Simulation summary

tetragonal Ga4SnSb2Te in I-4 / DFT (r2SCAN) / cell volume per atom: 29.4 Å3/atom
orthorhombic K2C2O4 in Pbam / r2SCAN+rVV10 / net spin moment: 0.00 μB per atom
MoSi2-type Ti2Zn / DFT (r2SCAN) / Drude plasma frequency calculated with r2SCAN: 3.88 eV / electrical resistivity of a square nanowire 8 nm wide at 300 K (r2SCAN): 53.0 micro-ohm cm / phonon-limited electrical resistivity at 77 K from the Ziman formula: 6.54 micro-ohm cm / Drude relaxation time at 300 K (r2SCAN): 7.1 fs / temperature coefficient of the phonon-limited resistivity at 300 K in r2SCAN: 0.372 % per K / r2SCAN electrical resistivity anisotropy ratio (max/min): 1.37
orthorhombic BaCuSn2 in Cmcm / DFT (LDA) / net spin moment: 0.00 μB per atom
tetragonal VSeBr in I-4m2 / DFT (r2SCAN) / bulk modulus B: 37 GPa
Mn2SiS4 olivine / hybrid HSE06, at 300 K with vibrations / V(300 K) from first-order QHA with HSE06: 20.35 Å3/atom; vs experimental value: volume = 20.00 Å³/atom (diffraction)
cubic Ca3Re4Ge4 in I-43m / DFT (r2SCAN) / bulk modulus B: 111 GPa
triclinic CsAs2Te4 in P1 / r2SCAN+rVV10 with independent particles and HSE06's gap, at long wavelengths / static birefringence Δn (IPA): 0.602 / long-wavelength refractive index (IPA): 3.30
cubic HgTe in F-43m / r2SCAN+rVV10 / mass density: 7.84 g/cm^3 / decomposition energy (negative if stable): -157 meV atom⁻¹ / energy of cohesion: 1.78 eV per atom / density of states at the Fermi level: 0.00 per eV per atom; vs experimental value: density = 8.09 g/cm³ (coloradoite, calculated from X-ray cell), cohesive energy = 71.7 kcal/mol
orthorhombic In3AsP2 in Imm2 / hybrid DFT (HSE06) / computed minimum direct band gap: 0.98 eV
tetragonal GeV3O9 in P4/ncc / r2SCAN+U / net spin moment: 0.00 μB per atom
orthorhombic AgZnInSe3 in C2221 / r2SCAN+rVV10 / mass density: 5.65 g/cm^3 / decomposition energy (negative if stable): 15 meV atom⁻¹ / energy of cohesion: 3.19 eV per atom
rhombohedral Y16Mg3Ni4Al in R3m / DFT (r2SCAN) / ΔE_f: -0.22 eV per atom
NbTe5 in Cmcm / rev-vdW-DF2 / ΔE_f: -0.20 eV per atom
Nb6Mo5Ru in Immm / DFT (r2SCAN) / product λ⟨ω²⟩ of EPC constant and mean square phonon frequency in r2SCAN, with any SOC correction: 168 meV² / α²F-weighted log-average phonon energy from r2SCAN, including any correction for SOC: 21.9 meV
hexagonal NaBC in P63/mmc / hybrid DFT (HSE06) / computed E_g: 1.81 eV
SmIO5 in C2/c / hybrid DFT (HSE06) / mass density: 5.95 g/cm^3 / decomposition energy (negative if stable): 57 meV atom⁻¹
Sn3Se3S in P21/m, (101) surface / r2SCAN+rVV10 / ionization potential (IP): 5.08 eV
rhombohedral Hf2V3Co in R-3m / r2SCAN+rVV10 / ΔE_f: -0.16 eV per atom
orthorhombic Y4InTe3 in Cmmm / r2SCAN, from the optical spectrum / ħω_p (Drude): 3.39 eV
V6Mo in R-3, (70-71) surface / DFT (r2SCAN) / surface energy γ: 2.99 J/m^2
orthorhombic SrTeO4 in Pbcn / hybrid DFT (HSE06) / ΔE_f: -1.82 eV per atom
tetragonal Be5Te3Se2 in I-4m2 / Boltzmann equation in r2SCAN / relative coherence contribution to the lattice thermal conductivity at 300 K (BTE, r2SCAN): 0.26 % / highest-to-lowest directional ratio of lattice thermal conductivity κ_l at 300 K obtained by solving the BTE with r2SCAN force constants: 1.87 / r2SCAN BTE phonon thermal conductivity κ_ph in the direction of poorest heat conduction at 300 K: 22.37 W/(m K) / mean relative phonon linewidth at 300 K (BTE, r2SCAN): 0.34 % / orientationally averaged κ_lat at 300 K from r2SCAN: 35.4 W/(m K)
chalcopyrite ZnSnAs2 in I-42d, (001) surface / r2SCAN+rVV10 / surface energy γ: 0.88 J/m^2